First-principles data

| Formula | Space group | Functional | Result | experiment |
|---|---|---|---|---|
| AlFeMgTe<sub>4</sub> | P3m1, #156 | r²SCAN | K<sub>0</sub> 21 GPa | - |
| Lu2TiTa2Ru10Sn5 | I4/mmm | r²SCAN | mean atomic volume 16.2 Å³/atom | - |
| Mo<sub>3</sub>AlO<sub>6</sub> | R32, #155 | r²SCAN | calculated energy band gap 1.48 eV | - |
| RuInO<sub>4</sub> | P2<sub>1</sub>/c, #14 | r²SCAN | ρ 6.61 g/cm^3; ΔE vs. competing phases 5 meV/atom; cohesive energy per atom 4.71 eV atom⁻¹ | - |
| HgPt | P6/mmm, #191 | r²SCAN | formation enthalpy -0.12 eV atom⁻¹ | HgPt (P4/mmm): formation enthalpy = -18.4 kJ/mol (quoted) |
| Cu<sub>5</sub>Nd<sub>4</sub>O<sub>11</sub> | C2/m, #12 | r²SCAN | K<sub>0</sub> 154 GPa | - |
| AlGaNi<sub>2</sub>S<sub>5</sub> | Pmma, #51 | r2SCAN+rVV10 | calculated energy band gap 1.20 eV | - |
| Cu2AuGe | Cmmm | r²SCAN | formation enthalpy 0.00 eV atom⁻¹ | - |